rev-vdW-DF2 run on Bi3InSe6 (space group #160) finished: computed band gap = 0.39 eV; vs lab value: Bi1.5In0.5Se3 (alloy, R-3m): band gap = 0.6 eV (film, optical)
DFT-r2SCAN run on Hf9W4Se (space group #194) finished: computed band gap = 0.00 eV